Formula  Space group  Case  lab value  Method  Remark  Result
Cs2LiVS4  No. 70  -  -  r²SCAN with spin–orbit coupling  -  undoped carriers of each sign (900 K) 4.7e+15 per cm³
CePdBi  No. 216  at 300 K  -  r²SCAN+rVV10  -  median free path (heat carriers) 22 nm; median speed (heat carriers) 1.8 km/s; median lifetime (heat carriers) 11 ps
LaAgOSe  No. 129  -  -  r2SCAN meta-GGA  -  electron Frohlich coupling 1.17; electron polaron binding 40 meV; electron polaron mass 0.37 m_e; hole Frohlich coupling 1.85; hole polaron binding 64 meV; hole polaron mass 1.0 m_e
Ta2NiS5  No. 63  electron transport  -  HSE06 with spin–orbit coupling  -  highest power factor over relaxation time (300 K) 21 ×10¹⁰ W/(m K² s); highest power factor over relaxation time (600 K) 34 ×10¹⁰ W/(m K² s); highest power factor over relaxation time (900 K) 47 ×10¹⁰ W/(m K² s)
orthorhombic Ba2In2O5  -  holes  -  r²SCAN with spin–orbit coupling  -  Seebeck coefficient at 300 K (doping 1e+18 per cm³) 528 μV/K; Seebeck coefficient at 300 K (doping 1e+19 per cm³) 329 μV/K; Seebeck coefficient at 300 K (doping 1e+20 per cm³) 134 μV/K; Seebeck coefficient at 300 K (doping 1e+21 per cm³) 18 μV/K
ordered CuAlTe0.5Se1.5  No. 5  -  -  r2SCAN meta-GGA  -  elastic constant (C11) 109 GPa; elastic constant (C12) 54.4 GPa; elastic constant (C13) 40.5 GPa; elastic constant (C22) 93.0 GPa; elastic constant (C23) 53.4 GPa; elastic constant (C33) 104 GPa
TiMn2  P63/mmc  -  -  r2SCAN meta-GGA  -  mean phonon frequency (Ti) 209 cm-1; mean phonon frequency (Mn) 213 cm-1
ThPtSn  No. 216  holes  -  r²SCAN with spin–orbit coupling  The undoped crystal's own electrons and holes change the coefficient by 10 μV/K or more up to 10¹⁸ per cm³ at 600 K and up to 10¹⁹ at 900 K, and the second set's often at heavier doping and lower temperature too. Those values hang on the gap, and on giving electrons and holes the same relaxation time. HSE06 gives these bands a gap of 0.95 eV  Seebeck coefficient at 900 K (doping 1e+18 per cm³) 69 μV/K; Seebeck coefficient at 900 K (doping 1e+19 per cm³) 396 μV/K; Seebeck coefficient at 900 K (doping 1e+20 per cm³) 324 μV/K; Seebeck coefficient at 900 K (doping 1e+21 per cm³) 143 μV/K
BaPt2S4  No. 11  -  -  r²SCAN with spin–orbit coupling  The undoped crystal's own electrons and holes change the coefficient by 10 μV/K or more up to 10¹⁸ per cm³ at 900 K, and the second set's often at heavier doping and lower temperature too. Those values hang on the gap, and on giving electrons and holes the same relaxation time. r2SCAN usually makes a gap too narrow. HSE06 gives these bands a gap of 2.12 eV  undoped conductivity over relaxation time (best conducting, 900 K) 0.0036 ×10¹⁸ per Ω m s; undoped conductivity over relaxation time (second, 900 K) 0.0018 ×10¹⁸ per Ω m s; undoped conductivity over relaxation time (third, 900 K) 0.0013 ×10¹⁸ per Ω m s
CaW2O6  No. 12  at 600 K  -  r²SCAN+U  -  lattice thermal conductivity (a) 3.6 W/(m K); lattice thermal conductivity (b) 3.8 W/(m K); lattice thermal conductivity (c) 1.9 W/(m K)
cubic CaSiO3 perovskite  -  -  -  r2SCAN meta-GGA  -  nearest neighbours (Si–O) 1.79 Å; nearest neighbours (Ca–O) 2.52 Å
CaRuO3  Pnma  -  -  r2SCAN meta-GGA  -  rms displacement at 298 K (Ca, a) 0.076 Å; rms displacement at 298 K (Ca, b) 0.083 Å; rms displacement at 298 K (Ca, c) 0.081 Å; rms displacement at 298 K (Ru, a) 0.051 Å; rms displacement at 298 K (Ru, b) 0.051 Å; rms displacement at 298 K (Ru, c) 0.053 Å
ordered ZnGe0.5Si0.5N2  No. 4  holes  -  r²SCAN with spin–orbit coupling  -  highest power factor over relaxation time (300 K) 30 ×10¹⁰ W/(m K² s); highest power factor over relaxation time (600 K) 47 ×10¹⁰ W/(m K² s); highest power factor over relaxation time (900 K) 51 ×10¹⁰ W/(m K² s)
LiZnPS4  No. 82  -  volume 20.96 Å³/atom (diffraction)  r2SCAN meta-GGA  -  volume 21 Å³/atom
CaCuIn2  Cmcm  -  -  r2SCAN meta-GGA  -  percent change of axes for 1 percent of volume (a) 0.22; percent change of axes for 1 percent of volume (b) 0.45; percent change of axes for 1 percent of volume (c) 0.33
Ag2CdSnSe3S  Cm  -  -  r²SCAN with spin–orbit coupling  The undoped crystal's own electrons and holes change the coefficient by 10 μV/K or more up to 10¹⁹ per cm³ at 600 K and up to 10²⁰ at 900 K, and the second set's often at heavier doping and lower temperature too. Those values, of which some even have their sign reversed, hang on the gap, and on giving electrons and holes the same relaxation time. r2SCAN usually makes a gap too narrow. HSE06 gives these bands a gap of 0.81 eV  undoped conductivity over relaxation time (third, 300 K) 0.0066 ×10¹⁸ per Ω m s; undoped conductivity over relaxation time (third, 600 K) 0.24 ×10¹⁸ per Ω m s; undoped conductivity over relaxation time (third, 900 K) 0.97 ×10¹⁸ per Ω m s